Simulation summary

LaYCu2S4 [P-3m1] (+1.5% biaxial strain in the (11-20) plane, other dimensions held) was studied in hybrid DFT (HSE06), where its computed bandgap energy equals 2.96 eV.
Mg2Hg2SSe3 [P3m1] was studied in hybrid DFT (HSE06), where its computed bandgap energy equals 0.96 eV.
Within DFT (r2SCAN), Pd5Sn [C2/m] (+3% biaxial strain in the (010) plane, other dimensions held) is found to have a computed bandgap energy of 0.00 eV.
NaBiS2 [R-3m] (on the lattice of NaBiSe2) was studied in hybrid DFT (HSE06), where its computed bandgap energy equals 1.90 eV. Experiment gives NaBiS2 (alloy, Fm-3m) a band gap of 1.4 eV (nanostructure, optical absorption).
Within DFT (r2SCAN), LuPb [Cmcm] (on the lattice of ScPb) is found to have a computed bandgap energy of 0.00 eV.
YCd2SbO6 [R3] (on the lattice of YCd2BiO6) was studied in hybrid DFT (HSE06), where its computed bandgap energy equals 3.23 eV.
In4NPAs2 [P3m1] (+3% biaxial strain in the (10-10) plane) was studied in WC, where its computed bandgap energy equals 0.00 eV.
TiMo7 [P4/mmm] was studied in DFT (PBEsol), where its computed bandgap energy equals 0.00 eV.
Within hybrid DFT (HSE06), GeSbTe3 [P21/m] (at 2 GPa) is found to have a computed bandgap energy of 0.00 eV.
BeAg2GeS4 [I-4] (+2.25% shear strain between [110] and [001]) was studied in WC, where its computed bandgap energy equals 1.38 eV.
Within hybrid DFT (HSE06), V4WOs [Cmmm] is found to have a computed bandgap energy of 0.00 eV.
Within hybrid DFT (HSE06), Fe3NiCo2 [Cmmm] (remark: doubtful: the cell isn't fully relaxed) is found to have a computed bandgap energy of 0.00 eV.
Within HISS, D022 NbNi3 (+1% uniaxial strain along [110]) is found to have a computed bandgap energy of 0.00 eV.
Within DFT (PBEsol), Y2CN2O2 [P-3m1] (+6.75% shear strain between [11-20] and [1-100]) is found to have a computed bandgap energy of 3.84 eV.
Within DFT-LDA, HfW2N3 [R32] is found to have a computed bandgap energy of 0.00 eV.
SnGe7Si4 [P1] was studied in HISS+SOC, where its computed bandgap energy equals 1.03 eV.